First-principles data

sodium lithium copper selenide (NaLiCu2Se2) (space group P4mm) | MS2 | calculated energy band gap: 0.6 eV
cobalt oxide (CoO) (space group R3m), under biaxial strain of -3% in the (0001) plane, other dimensions fixed | DFT-PBEsol (remark: doubtful: the cells may differ in a second way, such as a distortion that only some of them made, so their differences needn't come from the stated change) | maximum site-projected spin moment: 1.824 Bohr magnetons [observed: unstrained CoO (rock salt, Fm-3m): ordered moment = 3.8 μB (for Co)]
Mn2SeTe (space group P-4m2), in the Zn2SeTe lattice | HSE03 | maximum site-projected spin moment: 4.502 Bohr magnetons
MgO3Si (space group C2/m) | DFT-PBE | shortest O nearest-neighbour distance: 1.604 Å | longest center-to-vertex distance in the O coordination polyhedron: 1.715 Å
AlN (space group F-43m), +1.6% biaxial strain in the (001) plane, other dimensions held | DFT (r2SCAN) (remark: without LO-TO splitting) | highest phonon wavenumber at q = 0 (without LO–TO splitting): 635 cm⁻¹ [observed: AlN (F-43m): highest zone-centre phonon = 646 cm⁻¹ (film, infrared spectroscopic ellipsometry)]
B2InN3 (space group Cmc2_1), under biaxial strain of -0.75% in the (100) plane | DFT-PBEsol | unit-cell parameter a: 2.787 Å | cell length b: 16.04 Å | length of lattice vector c: 4.391 Å | ρ_calc: 6.040 g/cm^3 | nearest-neighbor distance averaged over all atoms: 1.657 Å | shortest In nearest-neighbour distance: 2.102 Å
calcium yttrium chromium oxide (CaY2CrO6) (space group R-3), under 8 GPa pressure | LAK | mean density of states in a window of roughly ±0.2 eV centred on EF: 0.501 states/eV per atom | DOS spin polarization near EF: 100 % | maximum site-projected spin moment: 2.108 Bohr magnetons
Mo2S3Se, nanosheet | DFT-PBEsol | electron effective mass: 0.52 m_e
intermetallic Co7Fe3 (space group P3m1) | DFT-PBE | mean density of states in a window of roughly ±0.2 eV centred on EF: 1.102 states/eV per atom | DOS spin polarization near EF: -61.29 % | maximum site-projected spin moment: 2.407 Bohr magnetons
MoO6S (space group P42_12) | DFT (LDA) | volume per atom: 12 Å³/atom [observed: MoO6S (C2/c): volume = 14.08 Å³/atom (153 K, diffraction)]
Al3As2P (space group I-4m2) | GW (G0W0@PBE) | calculated lowest direct bandgap: 2.503 eV
rocksalt SYb | DFT-PBE (remark: doubtful; without LO-TO splitting) | highest phonon wavenumber at q = 0 (without LO–TO splitting): 187 cm⁻¹ [observed: zone-centre TO phonon = 203 cm⁻¹ (77 K, IR)]
strontium manganese oxide (SrMnO3) (space group P6_3/mmc) | PBEsol+U | net magnetic moment μ: 0.6 Bohr magnetons per atom
lead zirconium oxide (Pb3Zr2O7) (space group I4/mmm), under 6 GPa pressure | DFT-PBEsol | electron effective mass: 0.39 m_e
iron nickel boride (FeNiB) (space group Fmmm), under biaxial strain of -3% in the (010) plane | DFT (LDA) | net magnetic moment μ: 0.6 Bohr magnetons per atom
InP3Sb2 (space group P-6m2) | MACE-MPA-0 (machine-learned potential) | volume per atom: 28 Å³/atom
titanium nitride (Ti8N5) (space group P-4m2), under biaxial strain of -1.5% in the (100) plane | DFT (r2SCAN) | volume per atom: 11 Å³/atom
beta-AgI | DFT-PBEsol | volume per atom: 34 Å³/atom [observed: volume = 34.03 Å³/atom (diffraction)]
KMgVF6 (space group Imma) | DFT (r2SCAN) | net magnetic moment μ: 0.2 Bohr magnetons per atom
molybdenum iron nitride (Mo3FeN4) (space group P2/m) | DFT-PBE | volume per atom: 10 Å³/atom
PbCdS2 (space group P3m1), at 2 GPa | PET-OMat-S (machine-learned potential) | volume per atom: 29 Å³/atom
intermetallic Li2NaBi (space group Fm-3m) | DFT (LDA) | formation energy per atom: -0.6 eV atom⁻¹
Br3Si (space group C2/m), applied [100]–[010] shear of +2.25% | rev-vdW-DF2 | lowest zone-centre optic mode frequency (negative when imaginary): 22.14 cm⁻¹
intermetallic LiMgPt4 (space group P-6), under biaxial strain of +2.4% in the (0001) plane | DFT-PBEsol | volume per atom: 15 Å³/atom
HfSSe (space group P3m1), +1.5% axial strain in the [0001] direction | DFT (r2SCAN) | calculated lowest direct bandgap: 1.874 eV
Al2SeS (space group P-6m2), -1.6% biaxial strain in the (0001) plane | PBE+D3(BJ) | unit-cell parameter a: 3.580 Å | length of lattice vector c: 16.10 Å | ρ_calc: 3.066 g/cm^3 | nearest-neighbor distance averaged over all atoms: 2.368 Å | shortest Al nearest-neighbour distance: 2.322 Å | longest center-to-vertex distance in the Al coordination polyhedron: 2.573 Å
vacancy-ordered double perovskite Cs2PtCl6 (space group Fm-3m), +0.5% uniaxial strain along [111] | DFT (LDA) | electron effective mass: 0.79 m_e
Ge3Si5 (space group Cm) | DFT (r2SCAN) (remark: doubtful) | electron effective mass: 0.27 m_e
intermetallic FeCo2PtNi4 (space group P4mm) | MACE-MPA-0 (machine-learned potential) | elastic stiffness constant C44: 126.0 GPa | ν (Hill average): 0.298 | longitudinal sound velocity vl (polycrystalline): 5.585 km/s | transverse acoustic velocity vT in polycrystalline form: 2.998 km/s | θD from the mean sound velocity: 438.5 K
hafnium zirconium titanium oxide (HfZr2TiO8) (space group Pm) | HSE03 | calculated lowest direct bandgap: 4.885 eV
tantalum chromium nitride (TaCrN2) (space group P4/mmm), under biaxial strain of +4.5% in the (001) plane, other dimensions fixed | DFT-PBEsol | mean density of states in a window of roughly ±0.2 eV centred on EF: 0.458 states/eV per atom | average band velocity magnitude at EF: 6.059 10⁵ m/s | DOS spin polarization near EF: 14.89 % | maximum site-projected spin moment: 2.617 Bohr magnetons | strain energy: 74.73 meV/atom | average of the two in-plane principal stresses (tension taken as positive): 23.99 GPa
GeSi (space group P3m1), under 4 GPa pressure | hybrid DFT (HSE06) | calculated energy band gap: 1.0 eV [observed: Si0.5Ge0.5 (alloy, amorphous): optical gap = 1.45 eV (film, hydrogenated a-Si,Ge:H, about 50 at.% Ge, glow discharge, Tauc plot)]